{"compound": "Sn2SbTaO6", "space_group": "No. 25", "method": "rev-vdW-DF2", "E_f [eV per atom]": -1.8}
{"compound": "HfPt6Si6", "space_group": "No. 191", "system": "at 10 GPa", "method": "PBEsol", "a [Å]": 5.357, "lattice parameter c [Å]": 7.656, "volumetric mass density [g/cc]": 13.25, "average nearest-neighbour interatomic distance [Å]": 2.460}
{"compound": "SiWO5", "space_group": "No. 107", "method": "PBE", "remark": "doubtful", "effective mass of electrons [m₀]": 1.11}
{"compound": "B1 yttrium(III) nitride", "method": "HSE03", "calculated smallest valence-to-conduction band gap at the same k-point [eV]": 1.316, "measured": "smallest direct gap 1.45 eV (powder, optical absorption edge)"}
{"compound": "ordered Ge0.5Si0.5O2", "space_group": "No. 65", "system": "biaxial ε∥ = +1.5%, (001) plane", "method": "PBE", "V/N [Å^3/atom]": 9}
{"compound": "MgZn5Te6", "space_group": "No. 25", "method": "PET-OMAD-S (machine-learned potential)", "Hill shear modulus [GPa]": 20.33, "E_VRH [GPa]": 53.10, "ν (Hill average)": 0.306, "longitudinal wave velocity of the polycrystalline aggregate [km s⁻¹]": 3.684, "transverse acoustic velocity vT in polycrystalline form [km s⁻¹]": 1.948, "Debye temperature from elastic constants [K]": 211.4}
{"compound": "Co4AlSi", "space_group": "No. 187", "method": "PBE", "net magnetization [μB/atom]": 0.4}
{"compound": "Sr2ZrTiO6", "space_group": "No. 38", "method": "WC", "V/N [Å^3/atom]": 13}
{"compound": "Y4Bi3Sb", "space_group": "No. 221", "system": "sheared by +3% between the [110] and [001] axes", "method": "r²SCAN", "stress in shear [GPa]": 0.578}
{"compound": "ordered W0.75Mo0.25Se2", "space_group": "No. 44", "system": "biaxial ε∥ = -1.5%, (010) plane", "method": "PBE+D3(BJ)", "a [Å]": 3.231, "b-axis lattice constant [Å]": 25.70, "lattice parameter c [Å]": 5.597, "volumetric mass density [g/cc]": 9.142, "average nearest-neighbour interatomic distance [Å]": 2.525, "shortest Se–neighbor distance in the first coordination shell [Å]": 2.521}
{"compound": "MgGeSSe", "space_group": "No. 160", "method": "PET-MAD-S 1.6 (machine-learned potential)", "remark": "without LO-TO splitting", "highest Γ-point phonon frequency [cm^-1]": 266}
{"compound": "MgY2S4", "space_group": "No. 187", "system": "keeping the MgY2Se4 lattice", "method": "PBE", "lowest zone-center optical phonon frequency (negative if imaginary) [cm^-1]": 57.57, "average high-frequency dielectric constant": 4.667, "static refractive index n(0) averaged over directions": 2.160, "linear birefringence (e-ray index minus o-ray index)": 0.379}
{"compound": "TiMo2ReS8", "space_group": "Imm2", "method": "GFN1-xTB (tight binding)", "remark": "doubtful: it relaxed to a cell whose proportions differ from the given one's by over 8%", "lowest zone-center optical phonon frequency (negative if imaginary) [cm^-1]": 17.30}
{"compound": "Ge3Si", "space_group": "P-3m1", "system": "-1% biaxial strain in the (11-20) plane", "method": "GFN1-xTB (tight binding)", "remark": "without LO-TO splitting", "highest Γ-point phonon frequency [cm^-1]": 332}
{"compound": "Ge3Si2C7", "space_group": "Cm", "system": "+2.4% biaxial strain in the (100) plane, other dimensions held", "method": "r²SCAN", "density of electronic states g(E) within roughly 0.4 eV on either side of the Fermi level [states/eV per atom]": 0.168}
{"compound": "ZrW3Si4", "space_group": "Pmm2", "system": "+1.5% shear strain between [001] and [010]", "method": "PBEsol", "average nearest-neighbour interatomic distance [Å]": 2.536, "shortest W–neighbor distance in the first coordination shell [Å]": 2.473, "longest W bond length in the first coordination shell [Å]": 2.690}
{"compound": "Ga6PAs5", "space_group": "No. 8", "system": "biaxial ε∥ = -0.75%, (001) plane", "method": "HSE06@PBE", "calculated smallest valence-to-conduction band gap at the same k-point [eV]": 1.202}
{"compound": "rock-salt GaN", "space_group": "Fm-3m", "method": "LDA", "E_f [eV per atom]": -0.4, "measured": "GaN (P63mc): formation enthalpy -160 kJ/mol"}
{"compound": "In4Sb2STe8", "space_group": "No. 12", "method": "rVV10", "E_f [eV per atom]": -0.2}
{"compound": "CuCr2S4", "space_group": "Fd-3m", "system": "started as Fd-3m", "method": "PBE", "V/N [Å^3/atom]": 17, "measured": "volume 16.91 Å³/atom (diffraction)"}
{"compound": "HfSnS4", "space_group": "No. 65", "method": "PET-OMat-S (machine-learned potential)", "relative energy vs. the R-3m polymorph [meV atom⁻¹]": -172.3}
{"compound": "RuCuGa6", "space_group": "P-6m2", "method": "PBEsol", "volumetric mass density [g/cc]": 7.737, "average nearest-neighbour interatomic distance [Å]": 2.510, "a [Å]": 4.324, "lattice parameter c [Å]": 7.728, "⟨d⟩ from the Ru site to its 11 NNs [Å]": 2.688}
{"compound": "NaInSnO4", "space_group": "No. 26", "method": "SevenNet-l3i5 (machine-learned potential)", "remark": "without LO-TO splitting", "highest Γ-point phonon frequency [cm^-1]": 597}
{"compound": "HfPtSn", "space_group": "No. 216", "method": "LDA", "effective mass of electrons [m₀]": 0.75}